Task: estimate the r2SCAN+rVV10 result for cubic V-Cr-Fe compound V2CrFe [Fm-3m, cubic] (+4.5% shear deformation between [110] and [001]).
Answer: calculated Eg 0.00 eV

Task: estimate the HSE06 result for orthorhombic gallium scandium nitride GaSc2N3 [Cmcm, orthorhombic] (Cmcm ordering, 67% unlike pairs).
Answer: calculated Eg 2.49 eV

Task: estimate the PBEsol result for monoclinic calcium gallium oxide CaGa4O7 [C2/c, monoclinic] (+1.5% [010] uniaxial strain, lateral dimensions fixed).
Answer: calculated Eg 2.56 eV

Q: What does PBEsol+DMFT give for orthorhombic strontium copper oxide SrCuO2 [Cmcm, orthorhombic] (+1% [010] uniaxial strain)?
A: The calculated Eg is 3.08 eV.
In the lab, SrCuO2 (Cmcm) shows an optical gap of 1.42 eV (roughly, for light polarised along the Cu–O chains, at 300 K, by optical absorption and photoreflectance, on a single crystal).

Task: estimate the r2SCAN result for orthorhombic La4SiSbS2 [Imma, orthorhombic].
Answer: calculated Eg 0.00 eV

Q: What does r2SCAN give for orthorhombic Rh-Pd-Ni compound Rh4PdNi [Amm2, orthorhombic]?
A: The calculated Eg is 0.00 eV.

Task: estimate the HSE06 result for cubic Sc3GeN [Pm-3m, cubic] (under an applied pressure of 6 GPa).
Answer: calculated Eg 0.00 eV

Q: What does PBEsol+DMFT give for MnAs2O6 [P-31m] (on the lattice of MnSb2O6)?
A: The calculated Eg is 1.97 eV.

Q: What does sX-LDA give for tetragonal Cs2NiBrCl5 [I4mm, tetragonal] ((001)-plane biaxial strain: +2.4%)?
A: The calculated Eg is 1.36 eV.

Q: What does HSE06+D3 give for monoclinic C22H17N [C2, monoclinic] (under an applied pressure of 3 GPa)?
A: The calculated Eg is 3.55 eV.

Q: What does r2SCAN give for monoclinic Ga2Se3 (+3.6% shear deformation between [100] and [010])?
A: The calculated Eg is 1.58 eV.
When unstrained Ga2Se3 (β, Cc) is measured, the band gap is 1.98 eV (300 K, electrical).

Q: What does HSE06+D3(BJ) give for monoclinic C4H6O4 [P21/c, monoclinic]?
A: The calculated Eg is 5.29 eV.

Q: What does B1WC give for monoclinic C2H7NS [Cc, monoclinic]?
A: The calculated Eg is 4.91 eV.

Task: estimate the LDA result for tetragonal Fe-Rh-In compound FeRh2In [P4/mmm, tetragonal] (uud spin arrangement).
Answer: calculated Eg 0.00 eV

Q: What does TASK give for trigonal ordered Si0.5Sn0.5 [P3m1, trigonal]?
A: The calculated Eg is 0.99 eV.

Task: estimate the mBEEF result for tetragonal ordered PtGe0.5Si0.5 [P4/nmm, tetragonal].
Answer: calculated Eg 0.00 eV

Q: What does evGW@r2SCAN give for orthorhombic calcium fluoride CaF2 [Pnma, orthorhombic]?
A: The calculated Eg is 12.68 eV.
As measured, CaF2 (Fm-3m) has a band gap of 12.0 eV (298 K).

Q: What does HSE06 give for hexagonal Ba-Ir-Ga compound BaIrGa2 [P63/mmc, hexagonal]?
A: The calculated Eg is 0.00 eV.

Q: What does HSE12 give for monoclinic CrIBr2 [C2, monoclinic] (AFM, alternating (100) planes)?
A: The calculated Eg is 2.63 eV.

Q: What does HISS give for monoclinic Sc4SbTe4 [C2/m, monoclinic] (+1% [001] uniaxial strain)?
A: The calculated Eg is 0.00 eV.

Task: estimate the HSE06 result for PbSb2O6-type NiSb2O6.
Answer: calculated Eg 3.43 eV
As measured, NiSb2O6 (tetragonal trirutile, P42/mnm) has a band gap of 3.2 eV (powder, nanostructure, UV-vis absorption).

Q: What does PBEsol give for orthorhombic InB6N4As3 [Imm2, orthorhombic]?
A: The calculated Eg is 0.00 eV.

Q: What does r2SCAN give for rhombohedral ordered In0.5Ga2.5BP4 [R3m, rhombohedral] (+1.6% [0001] uniaxial strain, lateral dimensions fixed)?
A: The calculated Eg is 0.26 eV.

Q: What does r2SCAN+SOC give for hexagonal ruthenium gallium germanide Ru3GaGe2 [P63/mmc, hexagonal]?
A: The calculated Eg is 0.00 eV.

Q: What does PBEsol give for orthorhombic molybdenum arsenide MoAs2 [Cmc21, orthorhombic] ((001)-plane biaxial strain: -2%)?
A: The calculated Eg is 0.00 eV.
In experiments on unstrained MoAs2 (C2/m), the band gap is 0 eV (a metal, no gap).

Q: What does rev-vdW-DF2 give for monoclinic indium gallium selenide InGa2Se3 [C2/m, monoclinic] (in the unit cell of InGa2Te3)?
A: The calculated Eg is 0.37 eV.

Task: estimate the TASK result for monoclinic TeSe2 [P21, monoclinic].
Answer: calculated Eg 1.39 eV

Q: What does vdW-DF-cx give for orthorhombic Sr-Pd-Cu compound Sr4PdCu3 [Pmm2, orthorhombic]?
A: The calculated Eg is 0.00 eV.

Task: estimate the optB88-vdW result for monoclinic TiSSe [Cm, monoclinic] (in the unit cell of VSSe).
Answer: calculated Eg 0.00 eV

Q: What does AK13 give for orthorhombic magnesium copper gallium selenide Mg2CuGaSe4 [Fmm2, orthorhombic]?
A: The calculated Eg is 1.96 eV.

Task: estimate the HSE06+D3 result for rhombohedral barium indium oxide BaIn2O4 [R-3m, rhombohedral] (remark: doubtful: two programs disagree under rev-vdW-DF2).
Answer: calculated Eg 2.40 eV
As measured, BaIn2O4 (monoclinic, P21/c) has a band gap of 2.8 eV (powder, diffuse reflectance).

Q: What does PBEsol give for tetragonal ordered ZnS0.25Se0.25Te0.5 [P-4m2, tetragonal]?
A: The calculated Eg is 0.90 eV.